Computed values

Within GGA-PBEsol, InAlN2 (P3m1) (+1.6% biaxial strain in the (0001) plane, other dimensions held) (remark: without LO-TO splitting) is found to have a highest optical phonon frequency at Γ of 680 cm⁻¹.

Within MACE-MPA-0 (machine-learned potential), RuRhAl2 (#123) (+2% uniaxial deformation along [110], cell otherwise fixed) (remark: without LO-TO splitting) is found to have a highest optical phonon frequency at Γ of 346 cm⁻¹.

Within rigid-ion Morse (force field), ordered Ge0.25Si0.75O2 (#12) (ε_biax = -0.8% in the (001) plane) (remark: without LO-TO splitting) is found to have a highest optical phonon frequency at Γ of 1033 cm⁻¹.

LiAlSe2 (#166) was studied in PBE+D3(BJ) (remark: without LO-TO splitting), where its highest optical phonon frequency at Γ equals 414 cm⁻¹.

Ta2NbCN2 (#6) was studied in PET-OMat-S (machine-learned potential) (remark: without LO-TO splitting), where its highest optical phonon frequency at Γ equals 710 cm⁻¹.

Within SevenNet-0+D3(BJ) (machine-learned potential), ordered HfSi0.5Ge0.5O4 (#44) (remark: without LO-TO splitting) is found to have a highest optical phonon frequency at Γ of 858 cm⁻¹.

Within CHGNet 0.3.0 (machine-learned potential), NaCuSe (#129) (+2% strain applied along the [110] axis) (remark: without LO-TO splitting) is found to have a highest optical phonon frequency at Γ of 144 cm⁻¹.

Within CHGNet 0.3.0 (machine-learned potential), zinc-blende BN (ε_biax = +1% in the (001) plane) (remark: without LO-TO splitting) is found to have a highest optical phonon frequency at Γ of 827 cm⁻¹. Measurements on unstrained BN (zinc blende (cubic), F-43m) find a highest zone-centre phonon of 1056 cm⁻¹ (Raman scattering).

LiLaSnP2 (Pmmm) was studied in SevenNet-0 (machine-learned potential) (remark: without LO-TO splitting), where its highest optical phonon frequency at Γ equals 348 cm⁻¹.

α-Zr (#194) was studied in PET-OMat-S (machine-learned potential) (remark: without LO-TO splitting), where its highest optical phonon frequency at Γ equals 137 cm⁻¹.

ordered CdS0.5Se0.5 (#115) (+1.2% shear deformation between [100] and [001]) was studied in Stillinger-Weber (force field) (remark: without LO-TO splitting), where its highest optical phonon frequency at Γ equals 368 cm⁻¹.

cubic perovskite SrHfO3 was studied in LAK (remark: without LO-TO splitting), where its highest optical phonon frequency at Γ equals 577 cm⁻¹.

CsCl-type HfOs (ε_biax = -2% in the (111) plane) was studied in GGA-PBE (remark: without LO-TO splitting), where its highest optical phonon frequency at Γ equals 165 cm⁻¹.

Within PET-MAD-S 1.6+D3(BJ) (machine-learned potential), Al3AsSb2 (#156) (ε_biax = +1.5% in the (11-20) plane) (remark: without LO-TO splitting) is found to have a highest optical phonon frequency at Γ of 350 cm⁻¹.

AuNiIn8 (#21) was studied in MACE-MPA-0 (machine-learned potential) (remark: without LO-TO splitting), where its highest optical phonon frequency at Γ equals 152 cm⁻¹.

Within GGA-PBEsol, ceria (CeO2) (#225) (remark: without LO-TO splitting) is found to have a highest optical phonon frequency at Γ of 435 cm⁻¹. Experimentally, CeO2 (Fm-3m) has a highest zone-centre phonon of 464 cm⁻¹ (cubic fluorite, ceramic, 300 K, Raman scattering).

double perovskite Sr2MgWO6 (#87) (ε_biax = -3% in the (001) plane) was studied in r²SCAN (remark: without LO-TO splitting), where its highest optical phonon frequency at Γ equals 883 cm⁻¹. Measurements on unstrained Sr2MgWO6 (I4/m) find a highest zone-centre phonon of 857 cm⁻¹ (powder, Raman).

VMoC2 (R-3m) was studied in PET-OMat-S (machine-learned potential) (remark: without LO-TO splitting), where its highest optical phonon frequency at Γ equals 673 cm⁻¹.

Within GGA-PBEsol, ordered Hf0.5Zr0.5N (#123) (P = 3 GPa) (remark: without LO-TO splitting) is found to have a highest optical phonon frequency at Γ of 536 cm⁻¹.

Within vdW-DF2, HfWC (P3m1) (remark: without LO-TO splitting) is found to have a highest optical phonon frequency at Γ of 584 cm⁻¹.

Nb2W2Mo3 (#160) was studied in PET-OMat-S (machine-learned potential) (remark: without LO-TO splitting), where its highest optical phonon frequency at Γ equals 213 cm⁻¹.

Cs2AgInCl6 (#225) (with the lattice vectors of Cs2AgInBr6) was studied in GGA-PBE (remark: without LO-TO splitting), where its highest optical phonon frequency at Γ equals 217 cm⁻¹.

Within GGA-PBEsol, Li2SbNbO6 (#83) (remark: without LO-TO splitting) is found to have a highest optical phonon frequency at Γ of 836 cm⁻¹.

Within PBE+D3(BJ), AgLiClBr (P3m1) (remark: without LO-TO splitting) is found to have a highest optical phonon frequency at Γ of 305 cm⁻¹.